LDA predicts that the hafnium niobium titanium silicide HfNb2TiSi4 in Pmmm (at 10 GPa) has a theoretical band gap of 0.00 eV.

r2SCAN+D3(BJ) predicts that VGe2Sb in P3m1 (at 4 GPa) has a volume of 21.0 Å³ per atom.

PBE predicts that the gallium aluminum nitride GaAl2N3 in P3m1 (+0.75% biaxial strain in the (10-10) plane) has a volume of 11.2 Å³ per atom.

PBEsol predicts that GeSiTi2 in Pmmm (+3.38% shear strain between [001] and [010]) has a mean distance to the nearest neighbour of 2.615 Å, a shortest distance from Ti to its first shell of neighbours of 2.615 Å and a longest distance from Ti to its first shell of neighbours of 2.924 Å.

GFN1-xTB (tight binding) predicts that the lead tin selenide Pb4SnSe5 in I4/mmm has a volume of 25.2 Å³ per atom.

PBEsol gives Pb7S5Te2 in C2/m (+0.75% uniaxial strain along [010]) an energy relative to the unstrained cell of 0.288 meV/atom and a uniaxial stress, positive in tension of 0.439 GPa.

PET-OMAD-S+D3(BJ) (machine-learned potential) predicts that the indium aluminum arsenide In4AlAs5 in R3m has a formation energy of -0.16 eV per atom.

PBE+U gives the barium cobalt vanadium oxide Ba2CoVO6 in P-3m1 a magnetic moment of 0.00 μB per atom.

LDA gives the strontium oxide SrO2 in I4/mmm a volume of 13.1 Å³ per atom. Measurements on SrO2 (I4/mmm) find a volume of 13.76 Å³/atom (diffraction).

optB88-vdW predicts that WC-type MoN has a formation energy of -0.72 eV per atom. Experimentally, MoN (phase not stated) has a formation enthalpy of -17 kcal/mol, or -0.369 eV/atom.

Stillinger-Weber (force field) predicts that HgSe2Te2Zn3 in Pmm2 (+1% biaxial strain in the (001) plane) has an energy relative to the unstrained cell of 1.273 meV/atom and a mean in-plane stress, positive in tension of 0.753 GPa.

PET-OMat-S (machine-learned potential) gives Ti2Ta2Ir5Ni in P4mm a volume of 15.3 Å³ per atom.

MACE-MPA-0 (machine-learned potential) predicts that intermetallic Mn4HgPb in P-6m2 (remark: not the ground state) has a shear modulus (Hill average) of 16.70 GPa, a Young's modulus (Hill average) of 46.40 GPa, an elastic constant C11 of 100.5 GPa, an elastic constant C12 of 91.14 GPa, an elastic constant C13 of 25.04 GPa and an elastic constant C33 of 146.7 GPa.

MACE-MPA-0 (machine-learned potential) predicts that intermetallic VW in R-3m has a formation energy of -0.08 eV per atom.

GLLB-SC predicts that RbAgIn2Br8 in P-1 (at 2 GPa) has a hole mass (harmonic mean over directions) of 1.911 m_e.

PBE gives PbSrHfSnO6 in Pmmm (at 6 GPa) a lowest optical phonon at the zone centre (negative if imaginary) of -159.4 cm⁻¹.